[PBEsol] Na₃BrI₂ (space group Cc, monoclinic), P1 order with 56% unlike pairs: formation energy = -1.4 eV per atom
[LDA] intermetallic Sc₃Ir₂Hg₃ (space group P6̄2m, hexagonal): formation energy = -0.8 eV per atom
[r2SCAN+rVV10] intermetallic Ti₃Mo₂ (space group R3̄m, rhombohedral) (remark: doubtful: it includes the strain energy of another functional's geometry): formation energy = -0.1 eV per atom
[PET-OMat-S (machine-learned potential)] Zn₆NAsBi₂ (space group Fm3̄m, cubic): formation energy = 0.3 eV per atom
[r²SCAN] Hf₄Si₂GeZn (space group P6̄m2, hexagonal): formation energy = -0.4 eV per atom
[PET-OMat-S (machine-learned potential)] intermetallic RuMnIr₆ (space group P4/mmm, tetragonal): formation energy = -0.1 eV per atom
[r²SCAN] intermetallic Au₂SnBi (space group P6̄m2, hexagonal), P-6m2 order with 50% unlike pairs: formation energy = -0.1 eV per atom
[PET-OMAD-S (machine-learned potential)] SrAsP (space group Pna2₁, orthorhombic): formation energy = -0.6 eV per atom
[MS1] tungsten vanadium chromium nitride W₂VCr₂N₅ (space group R3m, rhombohedral) (remark: doubtful: it includes the strain energy of another functional's geometry): formation energy = -0.3 eV per atom
[PET-OMAD-S (machine-learned potential)] kotulskite (PdTe) (space group P63/mmc): formation energy = -0.4 eV per atom [experiment: formation enthalpy = -9 kcal/mol (298 K)]
[PBEsol] Fe4Co6NiPd5 (space group P-1): formation energy = 0.1 eV per atom
[mBEEF] copper zinc tin sulfide Cu₂ZnSnS₄ (space group P4̄2c, tetragonal) (remark: doubtful: it includes the strain energy of another functional's geometry): formation energy = -0.5 eV per atom [experiment: Cu2ZnSnS4 (I-4): formation enthalpy = -468 kJ/mol (at 298 K, by reaction calorimetry from simple sulphides)]